## F8 Re1 Sn1 (P4/mmm)
r2SCAN meta-GGA results
net moment: 0.00 μB per atom

## Ag1 Bi1 Sr1 (P6_3/mmc)
r2SCAN+rVV10 results
net moment: 0.00 μB per atom

## Ag3 Hf1 Li1 Se4 (P-43m)
r2SCAN+rVV10 results
net moment: 0.00 μB per atom

## As2 K4 O7 (Cm)
GGA-PBE results
net moment: 0.00 μB per atom

## Mn3 O12 Si4 (P4/nbm)
r2SCAN+U+rVV10 results
net moment: 0.00 μB per atom

## Au2 Li1 Sn2 Ti1 (I-42d)
r2SCAN meta-GGA results
net moment: 0.05 μB per atom

## Au2 Na9 Sb4 (R-3m)
r2SCAN meta-GGA results
net moment: 0.00 μB per atom

## Au1 I4 K2 (P4/mmm)
r2SCAN+rVV10 results
net moment: 0.00 μB per atom

## Cl3 Zr1 (Pmmn)
PBE0 results
net moment: 0.00 μB per atom

## As4 Li3 Lu3 (R-3m)
r2SCAN meta-GGA results
net moment: 0.00 μB per atom

## O7 Pb2 Si2 Tl2 (P-3m1)
r2SCAN+rVV10 results
net moment: 0.00 μB per atom

## B2 Be1 O4 (Pna2_1)
r2SCAN meta-GGA results
net moment: 0.00 μB per atom

## Al4 K1 Mn1 O9 Rb1 (Cmcm)
r2SCAN+U results
net moment: 0.00 μB per atom

## Ca2CrRuO6 (P21/c)
r2SCAN meta-GGA results
net moment: 0.00 μB per atom

## Ba3 Ge1 O9 Si2 (P1)
r2SCAN meta-GGA results
net moment: 0.00 μB per atom

## Na3GaGeO5 (P21/c)
r2SCANh results
net moment: 0.00 μB per atom

## Li2 O3 Tc1 (C2/m)
GGA-PBE results
net moment: 0.00 μB per atom

## LuCrF6 (Fm-3m)
r2SCAN+U results
net moment: 0.00 μB per atom

## As1 Fe3 Ge2 (P6/mmm)
r2SCAN meta-GGA results
net moment: 0.00 μB per atom

## Cu1 K1 N2 O6 (R-3)
r2SCAN meta-GGA results
net moment: 0.00 μB per atom

## Ag2 O6 Te1 (C2/m)
r2SCAN meta-GGA results
net moment: 0.00 μB per atom

## scheelite-type CaMoO4 (I41/a)
r2SCAN meta-GGA results
net moment: 0.00 μB per atom

## CoSnBr5F (P21)
r2SCAN meta-GGA results
net moment: 0.00 μB per atom

## Co1 Li1 Nb1 O4 (Cmc2_1)
r2SCAN+U results
net moment: 0.00 μB per atom

## Al1 F6 Li1 V1 (P4_2nm)
r2SCAN+U results
remark: the magnetic order is undecided
net moment: 0.00 μB per atom

## Ir1 O6 Ru1 V1 (P4_2nm)
r2SCAN meta-GGA results
net moment: 0.22 μB per atom

## Cr1 O6 Os1 Sr2 (P4/mcc)
r2SCAN+U results
net moment: 0.00 μB per atom
experimental value: Cr1 O6 Os1 Sr2 (R-3): saturation moment per atom 0.022 μB (polycrystal, 4.5 K, vibrating-sample magnetometry up to 35 T)

## Cu1 O4 V1 (C2/c)
r2SCAN meta-GGA results
net moment: 0.00 μB per atom

## LaTaON2 (Fmmm)
HSE06 hybrid DFT results
net moment: 0.00 μB per atom

## Al2 As5 Ga3 (Cm)
r2SCAN meta-GGA results
net moment: 0.00 μB per atom

## AuSbTe (P3m1)
r2SCAN+rVV10 results
net moment: 0.00 μB per atom

## LiMn2F6 (P42nm)
r2SCAN meta-GGA results
net moment: 0.00 μB per atom